{"compound": "rhombohedral GeTi₃O₈", "space_group": "R3m, rhombohedral", "system": "(0001) biaxial strain, ε = +3.6%", "method": "DFT-PBEsol", "lattice constant a [Å]": 6.037, "lattice constant c [Å]": 27.42, "density [g/cm³]": 1.981, "mean distance to the nearest neighbour [Å]": 1.786, "shortest distance from Ti to its first shell of neighbours [Å]": 1.783, "longest distance from Ti to its first shell of neighbours [Å]": 1.840}
{"compound": "HfNiSi", "space_group": "F-43m", "system": "-1.5% biaxial strain in the (001) plane", "method": "PW91", "remark": "without LO-TO splitting", "highest zone-center phonon [cm⁻¹]": 321}
{"compound": "1T-hafnium diselenide", "system": "biaxially strained by +1.5% in the (0001) plane, cell otherwise fixed", "method": "r2SCAN+rVV10", "energy relative to the unstrained cell [meV/atom]": 5.050, "mean in-plane stress, positive in tension [GPa]": 2.151}
{"compound": "WTe2", "system": "sheet", "method": "DFT-PBEsol", "ionization energy [eV]": 4.70}
{"compound": "triclinic AgCd₂AlTe₄", "space_group": "P1, triclinic", "method": "DFT-PBEsol", "remark": "doubtful: the gap is so narrow that the bands may be inverted", "electron effective mass [electron masses]": 0.06}
{"compound": "cubic germanium", "space_group": "Im-3m, cubic", "system": "at a pressure of 0.5 GPa", "method": "DFT-PBE", "volume [Å³ per atom]": 19.1, "experimental value": "Ge (Fd-3m) at ambient pressure: volume 22.63 Å³/atom (diffraction)"}
{"compound": "Cd3SiGe2N6", "space_group": "C2/m", "system": "on the lattice of Zn3SiGe2N6", "method": "revTPSS", "remark": "doubtful", "hole mass (harmonic mean over directions) [m_e]": 0.579}
{"compound": "cubic Ba₂ZrPbO₆", "space_group": "Fm-3m, cubic", "method": "r2SCAN+rVV10", "remark": "doubtful", "hole mass (harmonic mean over directions) [m_e]": 1.268}
{"compound": "GeYSbSe₄", "system": "freestanding sheet", "method": "GLLB-SC", "theoretical smallest direct gap [eV]": 2.180}
{"compound": "tetragonal LiCaSb", "space_group": "P4/nmm, tetragonal", "method": "DFT-PBEsol", "hole mass (harmonic mean over directions) [m_e]": 0.270, "shear modulus (Hill average) [GPa]": 28.33, "Young's modulus (Hill average) [GPa]": 68.50, "elastic constant C11 [GPa]": 87.53, "elastic constant C12 [GPa]": 14.35}
{"compound": "cubic cadmium pyrotantalate", "space_group": "Fd-3m, cubic", "system": "+1% uniaxial deformation along [110]", "method": "HSE06@PBE", "theoretical band gap [eV]": 3.61, "experimental value": "unstrained Cd2Ta2O7 (Fd-3m): band gap 3.35 eV"}
{"compound": "orthorhombic ZrV₂HfSi₄", "space_group": "Pmm2, orthorhombic", "system": "at a pressure of 4 GPa", "method": "DFT-PBE", "density of states within about 0.2 eV of the Fermi level [states/eV per atom]": 0.496}
{"compound": "tetragonal TaVO₄", "space_group": "P-42₁m, tetragonal", "method": "LAK", "magnetic moment [μB per atom]": 0.33}
{"compound": "rock-salt lithium chloride", "system": "(001) biaxial strain, ε = -2%", "method": "DFT-r2SCAN", "volume [Å³ per atom]": 16.3, "experimental value": "unstrained LiCl (Fm-3m): volume 17.00 Å³/atom (diffraction)"}
{"compound": "BaSnO2Te", "space_group": "P4/mmm", "method": "MACE-MPA-0 (machine-learned potential)", "shear modulus (Hill average) [GPa]": 22.81, "Young's modulus (Hill average) [GPa]": 60.77, "elastic constant C11 [GPa]": 123.7, "elastic constant C12 [GPa]": 82.16, "elastic constant C13 [GPa]": 24.46, "elastic constant C33 [GPa]": 76.07}
{"compound": "perovskite-type RbNbO3", "space_group": "Amm2", "system": "+2% biaxial strain in the (001) plane", "method": "HSE06@PBE", "theoretical smallest direct gap [eV]": 4.802}